Simulation summary

crystal & symmetry & system & method & calculated band gap [eV] & measured \\
\hline
SnGeTe$_2$ & R-3m & (0001) plane strained biaxially by +1.6% & PBEsol & 0.00 & - \\
AlYN$_2$ & P4/mmm & - & SCAN & 0.85 & - \\
NiFeSi$_2$ & P2$_1$ & -4.5% biaxial strain parallel to (001), zero out-of-plane strain & WC & 0.00 & - \\
O3-CoNaO$_2$ & R-3m & -3% [0001] uniaxial strain & PBEsol & 0.83 & - \\
GaLi$_2$PTe & P4/mmm & - & PBEsol & 0.00 & - \\
FeBr3 & R-3 & -2.4% biaxial strain in the (0001) plane & HSE03 & 2.07 & - \\
Pb$_3$Mg & Pm-3m & - & optB88-vdW & 0.00 & - \\
FeBi$_2$ScO$_6$ & R3 & (0001) plane strained biaxially by +3% & PBEsol & 0.90 & - \\
CdMgTe$_2$ & P3m1 & - & GW (G0W0@PBE) & 2.25 & - \\
Zr$_2$LiS$_4$ & C2/m & - & MS2 & 0.00 & - \\
Pb$_2$Cs$_2$Cl$_3$Br$_3$ & P-4m2 & - & HSE03 & 2.19 & CsPbBr1.5Cl1.5 (alloy, Pnma): band gap = 2.72 eV \\
InS & - & sheet, +4.5% uniaxial strain along a shortest lattice vector & WC & 1.62 & - \\